Ti2Sn3 [Cmce] was studied in r²SCAN, where its volume equals 20.9 Å³ per atom.

2H-CuAlO2 [P63/mmc] was studied in r²SCAN, where its volume equals 9.9 Å³ per atom. Experiment gives it a volume of 9.99 Å³/atom (diffraction).

Within r²SCAN, L12 Cu3Au [Pm-3m] is found to have a volume of 13.0 Å³ per atom. Measurements on Cu3Au (Pm-3m) find a volume of 13.08 Å³/atom (diffraction).

Ti4ZnN2 [R-3m] was studied in r²SCAN, where its volume equals 12.7 Å³ per atom.

Within GGA-PBEsol, La2ZrO5 [Pnma] is found to have a volume of 16.1 Å³ per atom.

Within r²SCAN, CdZn4S5 [P3m1] is found to have a volume of 20.7 Å³ per atom.

Within r²SCAN, Ag2SiO3 [P212121] is found to have a volume of 13.4 Å³ per atom. In experiments on Ag2SiO3 (P212121), the volume is 13.35 Å³/atom (diffraction).

Within r²SCAN, Ti3NbC4 [Pm-3m] is found to have a volume of 10.4 Å³ per atom.

Within r²SCAN, YSc3O6 [P21/m] is found to have a volume of 11.5 Å³ per atom.

Within r²SCAN, TlIn2GaSe4 [I222] is found to have a volume of 27.5 Å³ per atom.

Within r2SCAN+rVV10, Sr3Si2As4 [C2/c] is found to have a volume of 26.7 Å³ per atom. Measurements on it find a volume of 26.78 Å³/atom (diffraction).

Within r2SCAN+rVV10, rocksalt ScBi [Fm-3m] is found to have a volume of 26.8 Å³ per atom.

rhombohedral Sb2Te3 [R-3m] was studied in r²SCAN, where its volume equals 34.2 Å³ per atom. Experiment gives it a volume of 31.24 Å³/atom (diffraction).

ScTi9N9 [P-1] was studied in r²SCAN, where its volume equals 10.1 Å³ per atom.

Sc6Os7Al16 [Fm-3m] was studied in r²SCAN, where its volume equals 16.2 Å³ per atom.

Zr3Te [I-4] was studied in r²SCAN, where its volume equals 23.0 Å³ per atom.

Zr5GaSn3 [P63/mcm] was studied in r²SCAN, where its volume equals 21.4 Å³ per atom. As measured, it has a volume of 21.21 Å³/atom (diffraction).

Within r²SCAN, ScTaN2 [P63/mmc] is found to have a volume of 10.7 Å³ per atom.

Within r²SCAN, Sc2(SeO3)3 [P63/m] is found to have a volume of 15.9 Å³ per atom. Measurements on Sc2(SeO3)3 (P63/m) find a volume of 15.68 Å³/atom (diffraction).

Within r²SCAN, Ni3MnTe4 [P-3m1] is found to have a volume of 20.2 Å³ per atom.

Within r²SCAN, Nb5Sn [Cmmm] is found to have a volume of 18.5 Å³ per atom.

Mg2CdO3 [P-3m1] was studied in r²SCAN, where its volume equals 10.5 Å³ per atom.

Rb2SiAs2 [Ibam] was studied in r²SCAN, where its volume equals 32.5 Å³ per atom.

Within r²SCAN, YZnGe [P63/mmc] is found to have a volume of 20.1 Å³ per atom.

Within r2SCAN+rVV10, CaC2O4 [Pmna] is found to have a volume of 15.4 Å³ per atom.

Within r²SCAN, LiSiSe2 [P-1] is found to have a volume of 22.7 Å³ per atom.

Within r²SCAN, Zn2SiO4 [I-42d] is found to have a volume of 11.3 Å³ per atom. Measurements on Zn2SiO4 (R-3) find a volume of 12.46 Å³/atom (diffraction).

SnGe7Te8 [R3m] was studied in r2SCAN+rVV10, where its volume equals 27.9 Å³ per atom.

Within r²SCAN, zircon-type TaBO4 is found to have a volume of 8.8 Å³ per atom. When it is measured, the volume is 8.82 Å³/atom (diffraction).

Within r2SCAN+rVV10, GaAlP2 [P-4m2] is found to have a volume of 20.3 Å³ per atom.

quaternary Heusler MnCoNiSn [F-43m] was studied in r²SCAN, where its volume equals 13.8 Å³ per atom.

La3AlO6 [Cmc21] was studied in r²SCAN, where its volume equals 15.6 Å³ per atom.